Computed values

Q: What does EAM (force field) give for L12 AgPt3 in Pm-3m?
A: The Hill shear modulus is 64.89 GPa, the Young's modulus (Voigt–Reuss–Hill average) is 179.6 GPa, the mixing energy relative to Pt and Ag in the Fm-3m structure is 137.7 meV/atom, the ν (Hill average) is 0.384, the polycrystalline longitudinal elastic wave velocity v_l is 4.245 km s⁻¹ and the transverse acoustic velocity v_T in polycrystalline form is 1.843 km s⁻¹.

Task: estimate the PBE0@PBE result for SnGeS2 in Pmc21.
Answer: calculated E_gap 1.87 eV

Task: estimate the PET-OMat-S (machine-learned potential) result for the neutral Pd vacancy in PdTe2 in Pa-3, No. 205 (24-atom cell, Te-rich).
Answer: defect formation energy 0.10 eV

Q: What does PBEsol+U give for a (001)-oriented α-Sr2CrO4 surface in I4/mmm, No. 139 (18.8 Å film)?
A: The net magnetization is 0.29 μB per atom.

Task: estimate the revTPSS result for Ni5Al3 in Cmmm (under -2% of biaxial strain in the (001) plane ({110} on the underlying tetragonal axes)).
Answer: average DOS within approximately ±0.4 eV of the Fermi level 0.455 states/eV per atom

Task: estimate the PET-OMat-S (machine-learned potential) result for Sn3SiC4 in P-43m, No. 215.
Answer: atomic volume 14.7 Å3/atom

Q: What does DFT (PBEsol) give for a (100)-oriented Ta3WN4 surface in Imm2, No. 44 (5.8 Å film)?
A: The average DOS within approximately ±0.2 eV of the Fermi level is 0.530 states/eV per atom.

Q: What does DFT-LDA give for a sheet of In4Se3S in Cm (1 layer)?
A: The ionisation energy is 6.22 eV.

Task: estimate the MACE-MPA-0 (machine-learned potential) result for a (010)-oriented FePdNi surface in Imm2, No. 44 (8.8 Å film).
Answer: γ_surf 2.01 J m-2

Q: What does vdW-DF-cx give for Sb-site Sn in In4P2AsSb in P-42m, No. 111 (1 in 4) (remark: doubtful: it includes the strain energy of another functional's geometry)?
A: The substitution energy is 0.90 eV.

Q: What does r2SCAN meta-GGA give for the neutral Si vacancy (next to 2 Mo, 5 Si and 3 W) in W3MoSi8 in Pmmm, No. 47 (24-atom cell, from the pure elements) (remark: doubtful: it includes the strain energy of another functional's geometry)?
A: The defect formation energy is 2.89 eV.

Task: estimate the r2SCAN meta-GGA result for an atomically thin sheet of SnSb2Te4 in R-3m, No. 166 (1 layer).
Answer: electron affinity 4.16 eV

Task: estimate the rVV10 result for Co4Pd3 in C2/m, No. 12 (remark: doubtful: the average over energy may be far from the value at the Fermi level itself, and can even change the other way).
Answer: average DOS within approximately ±0.4 eV of the Fermi level 1.037 states/eV per atom and near-E_F spin polarization -60.60 %

Q: What does DFT (PBE) give for ZrTiO4 in Cm, No. 8?
A: The calculated largest eigenvalue gap in the neighborhood of the Fermi level is 2.682 eV and the calculated electronic gap between occupied and empty levels is 2.682 eV.
In the lab, ZrTiO4 (alloy, Pbcn) shows a band gap of 3.65 eV (diffuse reflectance at room temperature).

Q: What does DFT-LDA give for a (110)-oriented Li3Cl2I surface in I4/mmm, No. 139 (13.7 Å film)?
A: The ionisation energy is 6.35 eV.

Task: estimate the DFT-LDA result for C-site Ge (next to 1 Nb, 4 Ta and 1 Ti) in TiTa2NbC4 in Cmmm, No. 65 (12.5% Ge).
Answer: average DOS within approximately ±0.4 eV of the Fermi level 0.332 states/eV per atom